Formula	Space group	System	Theory	Remark	Result	experimental value
ScYN2	P4/mmm	(110) surface, 9.4 Å film	GGA-PBEsol	-	ionization potential 3.18 eV	-
wurtzite AlSb(112̄0) slab	P6₃mc	6.5 Å slab	GGA-PBEsol	-	computed smallest direct gap 0.831 eV	bulk AlSb (F-43m): smallest direct gap = 2.22 eV
Zr₂Hf₂N₃	R3m	Nb-on-Hf substitution (6-fold site), 1 out of 8	GGA-PBEsol	doubtful: the average over energy may be far from the value at the Fermi level itself, and can even change the other way	density of states within about 0.4 eV of the Fermi level 0.418 states/eV per atom	-
InAs	P3m1	neutral vacancy on the In sublattice, +2% biaxial strain in the (0001) plane, 36-atom supercell	GGA-PBEsol	-	mean outward shift of the defect site's first shell of neighbours -0.240 Å; largest shift of a host atom 0.414 Å	-
Cu₂Y(100) slab	Imma	6.4 Å slab	DFT-LDA	-	work function 3.98 eV	-
AlGa₂In₃N₆	Cm	-	GGA-PBE	-	computed widest gap near the Fermi level 0.746 eV; computed gap between filled and empty levels 0.746 eV	-
2H-WSSe	-	2D slab, 3 monolayers	r2SCAN+D3(BJ)	-	mean distance to the nearest neighbour 2.450 Å; height between the outermost atoms 15.99 Å; mean spacing of the layers 6.383 Å	-
W3Au5	Im-3m	-	GGA-PBE	-	formation energy 0.73 eV/atom	-